Computed values

With r2SCAN+rVV10, we obtain for LiW4Si9P15 (P-3m1) an atomic volume of 19 Å3/atom. With r²SCAN, we obtain for Rh5Bi8(10-1) surface (P-1) an E_vac − EF of 4.0 eV. With r2SCAN+rVV10, we obtain for HfF4 (R3m) an atomic volume of 12 Å3/atom. In the lab, HfF4 (C2/c) shows a volume of 11.89 Å³/atom (diffraction). With HSE06, we obtain for MgGa2Te4 (Pc) a calculated electronic band gap of 2.2 eV. Calculations on Co2VN3 (Imm2) with r²SCAN yield a density of 5.52 g/cm3, an E_compound − E_competing phases of 75 meV atom⁻¹, a cohesive energy (E_coh) of 5.13 eV per atom and a DOS at EF of 0.11 per eV per atom. Calculations on AcP (Fm-3m) with r2SCAN+rVV10 yield a B0 of 71 GPa. Calculations on Cu2Cd5InS8 (P2) with r²SCAN yield an atomic volume of 23 Å3/atom. Calculations on SrCrO4 (Ia-3d) with r2SCAN+rVV10 yield a density of 3.77 g/cm3, an E_compound − E_competing phases of 98 meV atom⁻¹ and a cohesive energy (E_coh) of 5.34 eV per atom. Experiment gives SrCrO4 (P21/c) a density of 3.9 g/cm³. Calculations on MgGeN2 (I-42d) with derived from a search for surface states (r2SCAN+rVV10) (remark: may differ on a face or cut of like energy) yield a surface band gap as a percentage of the bulk gap at the semi-local level of 76 %. Calculations on Ba2Bi2O5 (P2_1/c) with r²SCAN yield an ε_STH − ε_VBM of 1.05 eV and a self-trapped hole (STH) binding energy of 0.38 eV. Calculations on antifluorite Rb2O (Fm-3m) with HSE06+D3 yield a calculated minimum direct band gap of 3.72 eV, a calculated energy gap including spin-orbit interaction of 2.92 eV, a density of 4.31 g/cm3 and an E_compound − E_competing phases of -173 meV atom⁻¹. As measured, it has a density of 4 g/cm³ (cubic, 298 K). With a fit to the RPA's screening (on r2SCAN's bands), we obtain for Be2SnSiAs4 (I-4) an inverse screening length μ of 1.22 Å⁻¹. With r²SCAN, we obtain for the (0001) surface of BaSrCaMgSi2O8 (P3m1) a surface energy σ of 1.2 J/m2. Calculations on HfCu4Si2 (P4_2/mnm) with r²SCAN yield an atomic volume of 13 Å3/atom. With HSE06, we obtain for MgCd3GeS6 (Cc) a calculated electronic band gap of 2.8 eV. With HSE06, we obtain for LiLa2I3 (I4/mmm) a calculated electronic band gap of 0.0 eV. With a hydrogen-like model (on r2SCAN's band mass), we obtain for an interstitial H atom in Li2Cu2SiTe3Se (Cm) (remark: a hydrogen-like estimate) a donor level below the CBM of 0.04 eV and a depth of the defect's deepest level from the nearer band edge of 0.04 eV. With r2SCAN+rVV10, we obtain for ordered Ge13Te1.5Se0.5 (Pm) an atomic volume of 24 Å3/atom. Calculations on Ba3O2 (I4_1md) with r2SCAN+rVV10 yield a shear modulus G of 7 GPa and a Young modulus of 19 GPa. With DD-RSH-CAM with spin-orbit coupling, we obtain for Sr3MgCdAs2Se2 (P2/m) an offset of the lowest direct gap above the band gap calculated with DD-RSH-CAM of 0.06 eV. Calculations on MgAu2SnO4 (Pnnm) with HSE06 yield a ΔHf of -1.3 eV per atom. Calculations on Zr6Fe9Al2Si (P6_3/mcm) with r²SCAN yield an atomic volume of 15 Å3/atom. With revTPSS, we obtain for MgCo8Al7 (Pm-3m) a ΔHf of -0.5 eV per atom. Calculations on CaSn3 (Pm-3m) with PBEsol yield a density of 6.38 g/cm3, an E_compound − E_competing phases of -47 meV atom⁻¹ and a DOS at EF of 0.25 per eV per atom. Experimentally, CaSn3 (Pm-3m) has a density of 5.989 g/cm³ (298 K).